{"formula": "Cs12Pb11BeBr24Cl12", "sg": "P1", "xc": "r2SCAN meta-GGA", "volume [Å³/atom]": 37.6}
{"formula": "zincblende InP", "sg": "F-43m, #216", "observed": "volume = 25.41 Å³/atom (diffraction)", "xc": "r2SCAN meta-GGA", "volume [Å³/atom]": 25.7}
{"formula": "podlesnoite (BaCa2(CO3)2F2)", "observed": "volume = 13.27 Å³/atom (diffraction)", "xc": "r2SCAN meta-GGA", "volume [Å³/atom]": 13.2}
{"formula": "Ba7HgAl16O32", "sg": "P1, #1", "xc": "r²SCAN0", "volume [Å³/atom]": 14.6}
{"formula": "Hg3TeSe2", "sg": "Cc, #9", "xc": "HSE06+D3", "volume [Å³/atom]": 29.8}
{"formula": "Y12Cu5Bi", "sg": "Immm, #71", "xc": "r2SCAN meta-GGA", "volume [Å³/atom]": 26.3}
{"formula": "NiAuIn2", "sg": "P-3m1", "xc": "r2SCAN meta-GGA", "volume [Å³/atom]": 19.7}
{"formula": "MgIn2N2", "sg": "R-3m, #166", "xc": "r²SCAN+rVV10", "volume [Å³/atom]": 14.4}
{"formula": "Y4CuTe3", "sg": "Cmmm, #65", "xc": "r²SCAN+rVV10", "volume [Å³/atom]": 27.9}
{"formula": "Cu2InGaTe4", "sg": "I-4", "xc": "HSE06+D3", "volume [Å³/atom]": 27.6}
{"formula": "CoNiAl2", "sg": "P4/mmm, #123", "xc": "r2SCAN meta-GGA", "volume [Å³/atom]": 11.6}
{"formula": "Pb2SbI", "sg": "R-3m, #166", "xc": "r²SCANh", "volume [Å³/atom]": 36.4}
{"formula": "Ra3Y4O9", "sg": "R-3", "xc": "r²SCAN+rVV10", "volume [Å³/atom]": 17.3}
{"formula": "CuAl5O8", "sg": "F-43m", "xc": "r²SCAN+rVV10", "volume [Å³/atom]": 9.2}
{"formula": "defect chalcopyrite CdGa2Te4", "sg": "I-4", "observed": "volume = 31.32 Å³/atom (diffraction)", "xc": "r²SCANh", "volume [Å³/atom]": 32.7}
{"formula": "BeZnSi2As4", "sg": "I-4, #82", "xc": "r2SCAN meta-GGA", "volume [Å³/atom]": 20.2}
{"formula": "CaCrF4", "sg": "I4/mcm, #140", "xc": "r2SCAN meta-GGA", "volume [Å³/atom]": 12.9}
{"formula": "Cu7Be", "sg": "Fm-3m, #225", "xc": "r2SCAN meta-GGA", "volume [Å³/atom]": 11.1}
{"formula": "Zn8Ga15Ge8SbN32", "sg": "I-4, #82", "xc": "r²SCANh", "volume [Å³/atom]": 11.5}
{"formula": "Cd8Be8O15S", "sg": "C2, #5", "xc": "r²SCANh", "volume [Å³/atom]": 10.7}
{"formula": "YMoC2", "sg": "Pnma, #62", "xc": "r2SCAN meta-GGA", "volume [Å³/atom]": 13.0}
{"formula": "Pr3GaO6", "sg": "Cmc21", "xc": "r²SCAN+rVV10", "volume [Å³/atom]": 15.2}
{"formula": "Mg31TiO32", "sg": "Pm-3m, #221", "xc": "r²SCAN0", "volume [Å³/atom]": 9.2}
{"formula": "Lu7Ni2Te2", "sg": "Imm2", "observed": "volume = 24.54 Å³/atom (diffraction)", "xc": "r2SCAN meta-GGA", "volume [Å³/atom]": 24.3}